Computed values

Task: estimate the HSE06+D3(BJ) result for C5FeO5 (C2/c) (3 GPa).
Answer: calculated smallest valence-to-conduction band gap at the same k-point 4.755 eV

Q: What does HSEsol give for ZnSc2SnN4 (Pm) (lattice parameters set to ZnGa2SnN4 values)?
A: The calculated smallest valence-to-conduction band gap at the same k-point is 2.507 eV.

Task: estimate the r2SCAN result for K2Li4SbAs (Pmm2).
Answer: calculated smallest valence-to-conduction band gap at the same k-point 1.177 eV

Task: estimate the TASK result for Tl2PdSe2 (Immm).
Answer: calculated smallest valence-to-conduction band gap at the same k-point 0.658 eV

Q: What does r2SCAN give for Ti2CdI4 (C2/m) ((001) plane strained biaxially by +0.8%) (remark: doubtful: the gap is so narrow that the bands may be crossed or inverted)?
A: The calculated smallest valence-to-conduction band gap at the same k-point is 0.184 eV.

Q: What does HSE06 give for Cs5HF4 (C2/m)?
A: The calculated smallest valence-to-conduction band gap at the same k-point is 4.696 eV.

Task: estimate the mBEEF result for C4H6N4O3S2 (P-1) ((100) plane strained biaxially by -0.5%).
Answer: calculated smallest valence-to-conduction band gap at the same k-point 3.742 eV

Q: What does HSE06 give for In2AlPAs2 (P3m1) (at 3 GPa)?
A: The calculated smallest valence-to-conduction band gap at the same k-point is 1.409 eV.

Task: estimate the r2SCAN result for Cd6ZnS2Se5 (R3m).
Answer: calculated smallest valence-to-conduction band gap at the same k-point 1.098 eV

Q: What does HSE06 give for CsRb2AsO4 (I-42m)?
A: The calculated smallest valence-to-conduction band gap at the same k-point is 4.953 eV.

Task: estimate the GW (G0W0 from r2SCAN) result for ordered In0.4Al0.6N (C2/m) ((001) plane strained biaxially by +1%).
Answer: calculated smallest valence-to-conduction band gap at the same k-point 3.277 eV

Q: What does HSE06 give for Y3NbO7 (Cmcm) ((001) plane strained biaxially by +2.4%)?
A: The calculated smallest valence-to-conduction band gap at the same k-point is 4.634 eV, the harmonic average of the effective mass of holes over crystal directions is 1.825 m_e, the strain-induced change in total energy is 12.68 meV atom⁻¹ and the mean in-plane stress σ∥ (positive = tensile) is 6.263 GPa.

Experimentally, unstrained ZnSnP2 (I-42d) has a band gap of 1.69 eV (295 K, band-to-band photoluminescence).
Task: estimate the HSE06 result for chalcopyrite ZnSnP2 ((110) plane strained biaxially by +2%).
Answer: calculated smallest valence-to-conduction band gap at the same k-point 1.399 eV, strain-induced change in total energy 8.521 meV atom⁻¹ and mean in-plane stress σ∥ (positive = tensile) 2.991 GPa

Task: estimate the TPSSh result for Mg5ZnSe3Te3 (P3m1) ((11-20) plane strained biaxially by +0.75%).
Answer: calculated smallest valence-to-conduction band gap at the same k-point 2.418 eV

Task: estimate the mBJ result for InSiO3 (P-31m) (-3% uniaxial deformation along [1-100], cell otherwise fixed).
Answer: calculated smallest valence-to-conduction band gap at the same k-point 4.615 eV

Task: estimate the HSE06+D3 result for In2Al2STe3 (P3m1) (+2% biaxial strain in the (0001) plane, other dimensions held).
Answer: calculated smallest valence-to-conduction band gap at the same k-point 1.024 eV, harmonic average of the effective mass of holes over crystal directions 0.399 m_e, strain-induced change in total energy 6.506 meV atom⁻¹ and mean in-plane stress σ∥ (positive = tensile) 1.585 GPa